Simulation summary

1. wurtzite indium phosphide, (0001) in-plane biaxial strain of +2%, no out-of-plane cell relaxation: GW (G0W0@PBE) calculated bandgap 1.14 eV; vs measured: InP (P63mc): band gap = 1.42 eV (nanostructure, 300 K, photoluminescence)
2. NaBr2F (space group No. 123): revTPSS calculated bandgap 0.80 eV